First-principles data

YScCr2O8 in I-4m2 | PET-OMat-S (machine-learned potential) | B0: 128 GPa
CaMg2Hg3O6 in C2/m | r²SCAN | B0: 95 GPa
ordered Mg0.5Hg0.25Zn0.25S in I-42m | PET-OMat-S (machine-learned potential) | B0: 57 GPa
Sc3RhGaAl2Sn2 in Amm2 | SevenNet-0 (machine-learned potential) | B0: 70 GPa
BaSr2Y3Ag3In3 in Imm2 | PET-OMAD-S (machine-learned potential) | B0: 43 GPa
Ni7PdCu4Sn4 in Pmmm | GGA-PBEsol | B0: 170 GPa
ScF3 in Pm-3m | PET-MAD-S 1.6 (machine-learned potential) | B0: 95 GPa; vs experiment: bulk modulus = 60 GPa (powder, high-pressure diffraction in silicone oil)
ordered Ba0.5Sr0.5Sn0.5Ge0.5N2 in I-4 | r²SCAN | B0: 101 GPa
Hf4CuZn in P4/mcc | PET-OMat-S (machine-learned potential) | B0: 106 GPa
Ba3RaF8 in Pm-3m | HISS | B0: 60 GPa
Cu4Cd2HfSnS8 in Amm2 | MACE-MPA-0 (machine-learned potential) | B0: 62 GPa
CdHg6SeTe6 in Imm2 | Stillinger-Weber (force field) | B0: 44 GPa
CsPbIBr2 in Pmn21 | PET-MAD-S 1.6 (machine-learned potential) | B0: 14 GPa
ordered Cd0.2Zn0.8O in I-4 | MACE-MPA-0 (machine-learned potential) | B0: 118 GPa
Zr3RuO in Cmcm | r²SCAN | B0: 167 GPa
Pd2AsTe in P21/c | GGA-PBEsol | B0: 102 GPa